First-principles data

crystal; space group; system; functional; remark; result; observed
Ge7Si5; P3m1; -; HSE03; -; calculated E_g 0.99 eV; -
KLaSi4; Pmmm; -; PET-OMat-S (machine-learned potential); -; formation energy -0.21 eV per atom; -
ordered Mo0.5W0.5S2; C2/m; (100)-plane biaxial strain: -1%; PBE+D3(BJ); -; "unit-cell edge length a 24.87 angstrom; b-axis lattice constant 3.120 angstrom; cell parameter along the c axis 5.405 angstrom; theoretical density 6.620 g/cc; average nearest-neighbor distance 2.396 angstrom; shortest center-to-vertex distance in the S coordination polyhedron 2.394 angstrom"; -
InGaAl2O6; Cm; -; PBE; -; "unit-cell edge length a 12.24 angstrom; b-axis lattice constant 3.055 angstrom; cell parameter along the c axis 6.070 angstrom; theoretical density 5.070 g/cc; average nearest-neighbor distance 1.891 angstrom; β angle of the conventional unit cell 105.1 deg"; -
In2Te3; -; two-dimensional crystal; PBEsol; -; electron work function 5.34 eV; -
Ti2GeSi3; C2; -1.5% biaxial strain in the (001) plane; PBEsol; -; "d_max from Ti to its first coordination shell 2.760 angstrom; ε_⊥ (normal to the (001) plane) 0.459 %"; -
CoPdSi4; R-3m; under uniaxial strain of -3% in the [0001] direction; r2SCAN; -; "unit-cell edge length a 3.887 angstrom; cell parameter along the c axis 38.42 angstrom; theoretical density 5.503 g/cc; average nearest-neighbor distance 2.315 angstrom; shortest center-to-vertex distance in the Co coordination polyhedron 2.209 angstrom; d_max from Co to its first coordination shell 2.361 angstrom"; -
NaZnP; P4/nmm; under uniaxial strain of +1.5% in the [001] direction; r2SCAN; -; calculated minimum direct energy gap 1.361 eV; -
Pt3CoGeSi3; Pm; 16 GPa; PBEsol; -; DOS near E_F (about ±0.2 eV) 0.250 states/eV per atom; -
Ta3Nb4VN8; Cm; (001)-plane biaxial strain: +1.2%; r2SCAN; -; "d_max from Ta to its first coordination shell 2.244 angstrom; ε_⊥ (normal to the (001) plane) -0.506 %"; -
AuZn3; Pm-3m; -; PET-OMAD-S (machine-learned potential); without LO-TO splitting; highest optical phonon frequency at Γ 185 1/cm; -
ordered Hf0.5Zr0.5S2; -; two-dimensional crystal, uniaxial ε = +2.4% along the shortest lattice translation; MACE-MPA-0 (machine-learned potential); without LO-TO splitting; highest optical phonon frequency at Γ 310 1/cm; -
ThTc2Si2; I4/mmm; -1.6% biaxial strain in the (001) plane; r2SCAN; -; "unit-cell edge length a 4.217 angstrom; cell parameter along the c axis 9.935 angstrom; theoretical density 9.098 g/cc; average nearest-neighbor distance 2.587 angstrom; ε_⊥ (normal to the (001) plane) 2.545 %"; -
ordered In0.5Ga0.5S; P-6m2; lattice parameters set to InGaSe2 values; PET-OMat-S+D3(BJ) (machine-learned potential); without LO-TO splitting; highest optical phonon frequency at Γ 297 1/cm; -
rock salt VN; -; -; LDA; -; "DOS near E_F (about ±0.2 eV) 0.788 states/eV per atom; mean magnitude of the group velocity on the Fermi surface 4.727 10⁵ m/s"; -
Bi3Te2O; P-3m1; -; r2SCAN+D3(BJ)-ATM; -; formation energy -0.31 eV per atom; -
vacancy-ordered double perovskite Rb2SnCl6; -; -; HSE06@PBE; -; calculated E_g 3.83 eV; optical gap = 4.42 eV (powder, diffuse reflectance)
InGa2AlO6; R3; under uniaxial strain of +3% in the [0001] direction; HSE06@PBE; -; calculated minimum direct energy gap 4.238 eV; -
TiTaSiGe; Pmmm; (010)-plane biaxial strain: -2%; revTPSS; -; DOS near E_F (about ±0.2 eV) 0.442 states/eV per atom; -
PbCd2SSe2; Imm2; -; GLLB-SC; -; conduction-band effective mass 0.42 m_0; -
La2NiZnS6; R-3; +1% biaxial strain in the (0001) plane; PBE; -; mean atomic volume 20.2 Å³ per atom; -
Pt10AuAlP2; Pmmm; +2.25% biaxial strain in the (001) plane, other dimensions held; PBE; -; "average nearest-neighbor distance 2.544 angstrom; shortest center-to-vertex distance in the Au coordination polyhedron 2.922 angstrom; d_max from Au to its first coordination shell 2.959 angstrom"; -
2H delafossite CuAlO2; -; 8 GPa; PBE; -; ε_∞ (isotropic average) 5.792; CuAlO2 (R-3m) at ambient pressure: electronic permittivity = 5.1 (single crystal, in the basal plane, fit to refractive-index dispersion from interference fringes)
Mg2CdZnO4; Pm; (001)-plane biaxial strain: +2%; PBEsol; -; "d_max from Mg to its first coordination shell 2.028 angstrom; ε_⊥ (normal to the (001) plane) -2.184 %"; -